{"compound": "Y2InSbO7", "space_group": "Ama2, No. 40", "method": "MACE-MPA-0 (machine-learned potential)", "volume [Å³/atom]": 13.3}
{"compound": "LiGaSeS", "space_group": "I2_12_12_1, No. 24", "system": "+0.75% biaxial strain in the (001) plane", "method": "HSE06", "volume [Å³/atom]": 21.8}
{"compound": "Te2SbAsI2", "space_group": "Pm, No. 6", "method": "LDA", "volume [Å³/atom]": 33.1}
{"compound": "YAlGe", "space_group": "P-62m, No. 189", "measured": "YAlGe (Cmcm): volume = 20.31 Å³/atom (diffraction)", "method": "r2SCAN", "volume [Å³/atom]": 20.3}
{"compound": "ordered AuBr0.5I0.5", "space_group": "P-42_1m, No. 113", "system": "at 2 GPa", "method": "rVV10", "volume [Å³/atom]": 28.4}
{"compound": "ordered VCoSi0.25Ge0.75", "space_group": "P-43m, No. 215", "system": "at 8 GPa", "method": "HSE06", "volume [Å³/atom]": 12.8}
{"compound": "CsLiSe", "space_group": "P4/nmm, No. 129", "method": "PET-OMat-S (machine-learned potential)", "volume [Å³/atom]": 30.0}
{"compound": "PdIn2", "space_group": "Fm-3m, No. 225", "method": "r2SCAN", "volume [Å³/atom]": 21.9}
{"compound": "KBe2BO3F2", "space_group": "R32, No. 155", "system": "-0.75% biaxial strain in the (10-10) plane", "measured": "unstrained KBe2BO3F2 (R32): volume = 11.78 Å³/atom (diffraction)", "method": "PBEsol", "volume [Å³/atom]": 11.7}
{"compound": "AlGa2PO7", "space_group": "Cm, No. 8", "method": "PBEsol", "volume [Å³/atom]": 10.8}
{"compound": "BaSrSb2O4Cl2", "space_group": "Amm2", "method": "HISS+SOC", "volume [Å³/atom]": 19.7}
{"compound": "La2SbSe", "space_group": "C2/m, No. 12", "method": "PBEsol", "volume [Å³/atom]": 30.4}
{"compound": "ordered GaP0.5Sb0.5", "space_group": "Pmc2_1, No. 26", "method": "PBEsol", "volume [Å³/atom]": 24.0}
{"compound": "ordered Cd0.25Mg0.75Se", "space_group": "R-3m, No. 166", "method": "PBEsol", "volume [Å³/atom]": 20.8}
{"compound": "ordered Hf0.5Zr1.5Ni", "space_group": "P4mm, No. 99", "method": "mBEEF", "volume [Å³/atom]": 18.0}
{"compound": "Nb2W3Cr4", "space_group": "P-3m1, No. 164", "method": "r2SCAN", "volume [Å³/atom]": 14.4}
{"compound": "ordered Cd2Si0.5Ge0.5O4", "space_group": "F-43m, No. 216", "method": "MACE-MPA-0 (machine-learned potential)", "volume [Å³/atom]": 12.5}
{"compound": "KLi3TiS4", "space_group": "P-43m, No. 215", "method": "r2SCAN", "volume [Å³/atom]": 25.3}
{"compound": "BaLaNiO4", "space_group": "I4mm, No. 107", "method": "PBEsol", "volume [Å³/atom]": 13.4}
{"compound": "LuTiGa", "space_group": "P4/nmm, No. 129", "method": "PBEsol", "volume [Å³/atom]": 19.8}
{"compound": "CaMgInZn3", "space_group": "I4/mmm", "method": "r2SCAN", "volume [Å³/atom]": 20.1}
{"compound": "B2NP", "space_group": "Pmn21", "method": "HSE06", "volume [Å³/atom]": 8.5}
{"compound": "BaSrAgBi", "space_group": "F-43m, No. 216", "system": "at 2 GPa", "method": "r2SCAN", "volume [Å³/atom]": 33.0}
{"compound": "SrAuIn2Ge", "space_group": "I4mm, No. 107", "system": "+1% uniaxial strain along [110]", "method": "OFR2", "volume [Å³/atom]": 24.2}